DFT results

Calculations on the (100) surface plane of CaMg2Cu2 in I4/mmm (4.2 Å film) with HSE yield a theoretical E_g of 0.00 eV.
Calculations on the (001) surface of IrIn2O6 in Pnnm (13.1 Å film) with HSE yield a theoretical E_g of 0.00 eV.
With OFR2, we obtain for RbKSc2As2O in I4mm (remark: doubtful: the gap is so narrow that the bands may be crossed or inverted) a theoretical E_g of 0.06 eV.
Calculations on alpha-PbO2-type SnO2 in Pbcn with HSE yield a theoretical E_g of 3.22 eV. As measured, SnO2 (Pbcn) has a band gap of 3.74 eV (film, optical transmission).
Calculations on the (001) surface plane of BaZnCl4 in Pbcn (6.8 Å film) with HSE yield a theoretical E_g of 6.22 eV.
With HSE, we obtain for Sc4PAsBiSb in Imma a theoretical E_g of 0.00 eV.
With MN12-SX, we obtain for Ga6NP3As2 in Pm a theoretical E_g of 0.24 eV.
Calculations on Ta2ReS5Se in Cm with HSE06+D3(BJ) yield a theoretical E_g of 0.00 eV.